Compound & Symmetry & Functional & Remark & Result & experiment \\
\hline
AgZnInTe3 & Cm & r2SCAN+rVV10 & - & average volume per atom 31.6 Å³ per atom & - \\
AlCuP₂S₆ & #146 & r2SCAN+rVV10 & - & total magnetic moment per atom 0.00 Bohr magnetons per atom & - \\
Zn₃RuHo₂(011̄5) surface & #166 & r2SCAN meta-GGA & - & surface energy γ 1.52 J/m² & - \\
GaTi₄C₂ & #194 & r2SCAN meta-GGA & - & average volume per atom 13.4 Å³ per atom & - \\
Nb₈SrO₁₄ & #55 & r2SCAN's bands fitted to HSE06's (with spin-orbit coupling) & - & energy gap E_g of the band structure used, at the HSE06+SOC level 0.92 eV & - \\
Mg₃Li₂Si₂ & #160 & r2SCAN meta-GGA & - & theoretical density 1.86 g/cm3; energy relative to competing phases 11 meV per atom; E_coh per atom 2.75 eV atom⁻¹ & - \\
AuPd₁₅Ti₄ & #123 & r2SCAN, for the best-conducting or the mean polarisation & above a zero of ε1 at 0.57 eV that is too damped to count & first plasmon energy E_p (best-conducting or mean polarisation) 8.97 eV & - \\
Ga₂Au₄Na & #14 & Meep, on r2SCAN & - & wire-grid polarizer extinction ratio at 193 nm 12.1 dB; transmittance of the wire-grid polariser at a wavelength of 193 nm 24 % & - \\
GaInMgS₄ & #82 & r2SCAN+rVV10 & - & ΔE_f -1.03 eV atom⁻¹ & - \\
Fe₅B₆ & #65 & r2SCAN meta-GGA & - & total magnetic moment per atom 0.83 Bohr magnetons per atom & - \\
ordered Ga₀.₂Al₀.₈Sb & #82 & r2SCAN meta-GGA & - & modulus of elasticity in shear 33 GPa; tensile modulus 82 GPa & - \\
YMgGa & P-62m & r2SCAN meta-GGA & - & mean absorption cross section per unit volume of a small sphere in water at wavelengths from 400 to 700 nm 15.0 μm² per μm³ & - \\
ordered Mg₀.₅Hg₀.₅Te & #160 & derived from AMSET without the carriers' screening of phonons (r2SCAN's bands fitted to HSE06's, with spin-orbit coupling), and from the phonons' Boltzmann equation (r2SCAN+rVV10) & - & maximum n-type thermoelectric figure of merit at 600 K (κ_L scaled from 300 K) 0.275 & - \\
Tb₂TeS₂(011) surface & #71 & r2SCAN meta-GGA & 4f levels left out & E_vac − E_VBM 5.92 eV & - \\
CuGdKO₃ & #12 & r2SCAN+U with independent particles and r2SCAN+U's gap, at long wavelengths & - & static birefringence Δn (IPA) 0.562; long-wavelength refractive index (IPA) 2.23 & - \\
orthorhombic PbBaO₃ & - & r2SCAN0 & - & average volume per atom 15.3 Å³ per atom & volume 15.44 Å³/atom (diffraction) \\